Computed values

HSE06 predicts that AgAlO2 (P63/mmc, #194) (+3% axial strain along [0001] at fixed cross-section) has a computed energy gap of 2.55 eV. When unstrained AgAlO2 (β, cristobalite type) is measured, the band gap is 2.95 eV.
HSE06 predicts that GeSi5 (Imm2, #44) (uniaxially strained by -0.75% along [010]) has a computed energy gap of 1.05 eV.
r2SCAN predicts that BaSr3S4 (P4/mmm) has a computed energy gap of 2.74 eV.
AM05 gives Ga3P2Sb (I-4m2) (+2.4% biaxial strain in the (001) plane) a computed energy gap of 0.41 eV. In experiments on Ga3P2Sb (alloy, F-43m), the band gap is 1.7 eV (film, spectroscopic ellipsometry).
HSEsol gives Hg4ZnSe4Te (Imm2, #44) a computed energy gap of 0.00 eV.
HSE06 predicts that Al3PSb2 (Imm2, #44) ((001)-plane biaxial strain: +3%) has a computed energy gap of 1.44 eV.
HSE06 predicts that Ag2AcLaSe4 (P2/m) has a computed energy gap of 2.52 eV.
evGW0@r2SCAN predicts that Sn2Pb2S2TeSe (Pm) has a computed energy gap of 1.09 eV.
HLE17 predicts that ScAl4P5 (I-4, #82) has a computed energy gap of 2.52 eV.
HSE06 gives SnPtS2Se2 (Imm2, #44) a computed energy gap of 1.21 eV.
HSE06 predicts that LaSnSiSb (Pmmm, #47) has a computed energy gap of 0.00 eV.
DD-PBE0 predicts that BaY2O4 (Fd-3m) has a computed energy gap of 5.76 eV.
r2SCAN gives Li2LuO6I (R-3, #148) (at 8 GPa) a computed energy gap of 3.86 eV.
AM05 predicts that HgZn3TeSe3 (Pm, #6) has a computed energy gap of 0.41 eV.
optB86b-vdW predicts that Hf2SnS2Se4 (P3m1, #156) ((0001)-plane biaxial strain: +3%) has a computed energy gap of 0.47 eV.
HSE06 predicts that NbAsP (C2/m, #12) has a computed energy gap of 0.00 eV.
MN15 gives AlB2N3 (Imm2) (at 8 GPa) a computed energy gap of 6.09 eV.
r2SCAN0 gives K2InScS4 (P-3m1, #164) a computed energy gap of 3.99 eV.
optB86b-vdW predicts that Mn2GeSe4 (Cmmm, #65) (constrained to the Mn2SnSe4 lattice) has a computed energy gap of 0.00 eV.
HSE06 predicts that bct Si (I4/mmm, #139) (at 2 GPa) has a computed energy gap of 0.71 eV. Experiment gives Si (diamond structure, Fd-3m) at ambient pressure a band gap of 1.1 eV (0 K).
BEEF-vdW predicts that Heusler Ni2MgSb has a computed energy gap of 0.00 eV.
GW (G₀W₀@HSE06) predicts that Sc2InAlN4 (Pm) (+1.5% biaxial strain in the (010) plane, other dimensions held) has a computed energy gap of 2.97 eV.
SCAN predicts that Ti2NiAg (Fm-3m, #225) has a computed energy gap of 0.00 eV.
HSE06 gives Y2Au2Sn (Immm, #71) (constrained to the Y2Pt2Sn lattice) a computed energy gap of 0.00 eV.
HSE12 predicts that Ni3AgAu2In6 (R-3) has a computed energy gap of 0.00 eV.
PBEsol gives TaMo8 (I4/mmm, #139) (at 1.5 GPa) a computed energy gap of 0.00 eV.
GFN1-xTB (tight binding) gives Si5CGe4 (I-4m2) (at 12 GPa) (remark: doubtful: the gap is so narrow that the bands may be crossed or inverted) a computed energy gap of 0.11 eV.
HSE12 gives Nb2Pd (I4/mcm, #140) a computed energy gap of 0.00 eV.
rMS-RPBEl predicts that La2PtZn (Amm2, #38) has a computed energy gap of 0.00 eV.
vdW-DF3-opt2 predicts that Sr2MgP2 (Cmc21, #36) has a computed energy gap of 1.25 eV.
HSE06 gives Ba2SnO4 (Pbam) a computed energy gap of 3.60 eV.
TASK gives pyrite-type MgO2 ((001) in-plane biaxial strain of -3%, no out-of-plane cell relaxation) a computed energy gap of 5.31 eV. As measured, MgO2 (Pa-3) has an optical gap of 4.41 eV (nanostructure, UV-Vis absorption).